First-principles data

Q: What does GGA-PBE give for Pb$_2$SnTiO$_6$ (space group P4mm, #99)?
A: The low-frequency dielectric constant is 58.
As measured, Pb2SnTiO6 (alloy, P4mm) has a static permittivity of 941 (298 K, capacitance bridge).

Q: What does GGA-PBEsol give for Sc2AlGaN4 (space group Cm)?
A: The low-frequency dielectric constant is 51.

Q: What does GGA-PBEsol give for dolomite-type BaB$_2$TiO$_6$ (space group R-3, #148)?
A: The low-frequency dielectric constant is 18.
Experiment gives it a static permittivity of 11.5 (ceramic, at microwave frequency).

Q: What does GGA-PBE give for zinc-blende AlP (space group F-43m, #216) ((001)-plane biaxial strain: +0.75%)?
A: The low-frequency dielectric constant is 10.
As measured, unstrained AlP (F-43m) has a static permittivity of 9.8 (compilation).

Task: estimate the DFT-LDA result for AlN.
Answer: low-frequency dielectric constant 9
When it is measured, the static permittivity is 8.5 (hexagonal).

Q: What does r2SCAN+D4 give for rock-salt AgCl (space group Fm-3m)?
A: The low-frequency dielectric constant is 10.
In the lab, it shows a static permittivity of 11.2 (298 K).

Task: estimate the PBE+D3(BJ) result for TiPBr (space group P3m1, #156) (remark: doubtful).
Answer: low-frequency dielectric constant 28

Q: What does GGA-PBEsol give for GaAl$_2$N$_3$ (space group Immm, #71) (+1.6% [100] uniaxial strain)?
A: The low-frequency dielectric constant is 28.

Task: estimate the GGA-PBE result for SnGe$_2$Si$_3$N$_8$ (space group Pm, #6) (+2% uniaxial deformation along [001], cell otherwise fixed).
Answer: low-frequency dielectric constant 10

Task: estimate the GGA-PBE result for CsRbCl$_2$ (space group P4/mmm, #123).
Answer: low-frequency dielectric constant 10

Q: What does GGA-PBEsol give for CsKCl2 (space group R-3m) (+0.5% biaxial strain in the (0001) plane)?
A: The low-frequency dielectric constant is 6.

Task: estimate the PBE+D3(BJ) result for ZnSiN2 (space group R3m) (remark: doubtful).
Answer: low-frequency dielectric constant 11